First-principles data

HSE06+D3(BJ) gives HfTaSe2Te2 in P2/m a volume per atom of 23.9 Å^3/atom.

r2SCAN+SOC predicts that KCaIrH6 in F-43m has a volume per atom of 11.9 Å^3/atom.

r²SCAN gives Mg2GeO4 in Imma (at 4 GPa) a volume per atom of 10.0 Å^3/atom. In the lab, Mg2GeO4 (Fd-3m) at ambient pressure shows a volume of 10.01 Å³/atom (diffraction).

OFR2 gives TiPdAl in P63/mmc (-1% biaxial strain in the (0001) plane) a volume per atom of 14.9 Å^3/atom.

HSE predicts that Al3PAs2 in I-4m2 (+0.8% biaxial strain in the (110) plane) has a volume per atom of 22.2 Å^3/atom.

AM05 predicts that Mg3Rh3Ge in R-3m has a volume per atom of 16.1 Å^3/atom.

OFR2 predicts that MgTiRuIr in F-43m (biaxially strained by -1% in the (111) plane) has a volume per atom of 14.2 Å^3/atom.

PET-OMat-S (machine-learned potential) predicts that Ti2Pd2NiCuZn2 in P-4m2 has a volume per atom of 14.2 Å^3/atom.